surface-bound SiI3OH on silicon-terminated tetragonal WSi2(112) was studied in optB88-vdW//rev-vdW-DF2 (remark: the same calculation in rev-vdW-DF2 missed its lab check), where its adsorption energy (negative if bound) equals -0.91 eV and its formation energy (against H2O(g), SiH4(g), HI(g) and H2(g)) equals -3.81 eV.
Within harmonic transition-state theory on RPBE//rev-vdW-DF2, the reaction Mo(CH3NCH2)(N(CH3)2)* → Mo(N(CH3)2)* + CH3NCH2* on Mo(111) is found to have a log10 of the forward rate constant in s⁻¹ (200 °C) of 8.2, a log10 of the forward rate constant in s⁻¹ (300 °C) of 9.1, a log10 of the forward rate constant in s⁻¹ (400 °C) of 9.8 and a log10 of the backward rate constant in s⁻¹ (300 °C, per site at unit coverages) of 8.5.
Within DFT (LDA), wurtzite GaN with 8.33% Zn and 8.33% Si on the cation sublattice ((0001) film at 0% biaxial strain, one quasi-random Ga40Zn4Si4N48 cell, single domain) (remark: the same calculation in r2SCAN+rVV10 missed its lab check) is found to have a piezoelectric constant d33,f of a clamped film (along its normal) of 1.95 pm/V.
Experiment gives LuAl2 (Fd-3m) a = 7.742 Å (powder XRD). cubic Laves phase LuAl2 was studied in DFT-PBEsol, where its lattice constant a equals 7.6715 Å.
Within B3LYP-D4/C-PCM, the second transition state in the aqueous oxidation of the Si-H bond of Si(OSiH3)3-H (a cluster model of silicon's native oxide) by H2O2 with HCl (3 further explicit waters, etchant at 1 mol/L, its parts already together, multistep oxidation; at this point: H-O forms, Si-H breaks and O-O breaks) is found to have a Si-H distance (bond to the leaving group) of 1.553 Å and a magnitude of the imaginary frequency of 475 cm-1.
Within HSE06//r2SCAN+rVV10, rearranged bare monoclinic HfO2(001) after replacement of 2.8 O/nm² with 2 Br each (1.05 nm² cell) (remark: a rebuilt layer, which a real surface needn't reach) is found to have a highest occupied level of the slab's upper half (relative to vacuum) of -7.99 eV and a lowest unoccupied level of the slab's upper half (relative to vacuum) of -3.12 eV.
Ge on Si's site next to O on N's site in β-Si3N4 (space group P63/m) (charge -1, Cs symmetry, atom: the defect's O, with 2 Si as neighbours) was studied in DFT (r2SCAN), where its bond angle Si-O-Si equals 132 degrees.
a Si dangling bond (backed by three Si) near the interface of HfSiO4 on Si(001) (0.6 Å into the Si from interface 1, the upper (001) face of Si against HfSiO4, total charge 0, reaction: Si• + H2 → Si-H + H) was studied in RPBE + transition-state theory with a kT/h prefactor (remark: one path at one site in one model; the released atom ends up bonded, not free; the same calculation in HSE06 missed its lab check), where its log10 of the zero-point-corrected forward rate per second (at 125 °C) equals 0.6 and its log10 of the zero-point-corrected forward rate per second (at 400 °C) equals 5.8.
An O atom (in C6H15O3Si; bonded to C and Si; one of 2 alike) of reacted Si(OEt)4 (split into C6H15O3Si (on Ir and O) and C2H5O (on Ir)) on O-covered Ir(111) (0.25 ML, fcc sites, 2×2) (coverage 0.98 per nm²) was studied in PBEsol ΔSCF on r2SCAN+rVV10 geometries (remark: not checked against measurements; other products may be lower), where its core-level O 1s binding-energy shift (relative to O bonded to C and Si in gaseous Si(OEt)4, after adding the adsorbate-free surface's work function) equals -0.45 eV.
[Ru(H2O)6]2+ (solvent: water) (octahedral, singlet) was studied in B3LYP-D4/C-PCM with 12 explicit outer waters (remark: a structure keeps a stray imaginary mode), where its mean bond length from Ru to water equals 2.155 Å, its mean number of hydrogen bonds donated to the outer waters equals 12 and its mean number of hydrogen bonds accepted from the outer waters equals 4.7.
Within HSE06 ΔSCF on r2SCAN+rVV10 geometries, a surface Zn atom (bonded to 3 O, and to N of the adsorbate; 1.6 Å below the adsorbate-free surface's top heavy atom) beside intact adsorbed HNMe2 on bare amorphous InGaZnO4 substrate (coverage 0.86 per nm²) (remark: its lab check passed, but had no case like this; one small patch, and a learned potential made the glass) is found to have a core-level Zn 2p3/2 binding-energy shift (relative to the substrate's own line) of 0.17 eV.
Within r2SCAN+rVV10, MoO2Cl2 adsorbed on a full inhibitor layer of benzenethiol (bound by PhSH + OH* → C6H5S* + H2O; 2.7 per nm²), less one molecule per cell, on a-Al2O3 with a surface OH coverage of 7.2 per nm² (1.11 nm² cell) (remark: one patch of a glass that a learned potential made; the slab has a lower form) is found to have a shortest distance from the molecule's Mo to an inhibitor's S of 2.49 Å, a shortest distance from the molecule's O to the surface's Al of 1.89 Å, a height of the precursor's Mo above the undisturbed layer's top heavy atom of -0.9 Å and a net Bader charge of the adsorbed molecule of -0.46 e.